DFT results

[HSE06 hybrid DFT] rocksalt aluminum nitride: calculated Eg (direct) = 7.333 eV; vs observed: AlN (F-43m): smallest direct gap 5.93 eV (film, spectroscopic ellipsometry)
[PBEsol+D3(BJ)] In2Al3As5 (No. 8), neutral In vacancy (V_In), 30-atom supercell, referenced to the pure elements (remark: doubtful: it includes the strain energy of another functional's geometry): defect formation enthalpy ΔHf = 3.61 eV
[r2SCAN meta-GGA] rocksalt tin selenide (No. 225): volume = 27.1 Å3/atom; vs observed: volume 27.27 Å³/atom (diffraction)
[MS2] Ni3CuAl4 (No. 166): enthalpy of formation = -0.55 eV/atom
[DFT (PBEsol)] Pt2GeSi(100) surface (No. 31), 5.4 Å slab: vacuum work function = 4.84 eV
[DFT (PBEsol)] Ti2SiGe(100) surface (No. 12), 8.7 Å slab: calculated energy gap = 0.00 eV
[PET-OMat-S (machine-learned potential)] Ge2BiSb3Te2Se6 (No. 8): volume = 30.4 Å3/atom
[r²SCAN+D3(BJ)] corundum-type rhodium(III) oxide(0001) surface, 18.7 Å slab: ionization potential (IP) = 5.09 eV
[rev-vdW-DF2] ZrTi2SnS8 (P2), sheet, 1 layer: mean nearest-neighbour distance = 2.454 Å, out-of-plane distance between the outermost atoms = 2.958 Å, lattice parameter a = 6.107 Å, b lattice parameter = 7.129 Å
[PET-OMat-S (machine-learned potential)] dibarium nitride (No. 166), neutral Ba vacancy (V_Ba), supercell of 36 atoms, under barium-rich conditions: defect formation enthalpy ΔHf = 0.62 eV
[PET-MAD-S 1.6 (machine-learned potential)] TaSiC2 (No. 156), Al-for-Si substitution (Al_Si) (site 2 of 3), 1 out of 12: substitution energy = 0.03 eV
[PBE+D3(BJ)] FeTaS4 (No. 187): lattice parameter a = 3.238 Å, c = 11.45 Å
[r2SCAN meta-GGA] TiC (P63/mmc), neutral C vacancy, 32-atom cell: electronic density of states near the Fermi level (within about 0.4 eV) = 0.200 states/eV per atom
[DFT (PBE)] cobalt digermanide(10-10) surface (No. 164), 13.1 Å slab: vacuum work function = 4.30 eV
[PET-OMAD-S+D3(BJ) (machine-learned potential)] In7As6Sb (No. 119): B0 = 57 GPa
[PBE+D3(BJ)] Al4P2AsSb (No. 111), neutral As vacancy (V_As), supercell of 32 atoms (remark: doubtful): total spin magnetic moment of the cell = 0.000 Bohr magnetons, largest local magnetic moment (spin contribution) = 0.000 Bohr magnetons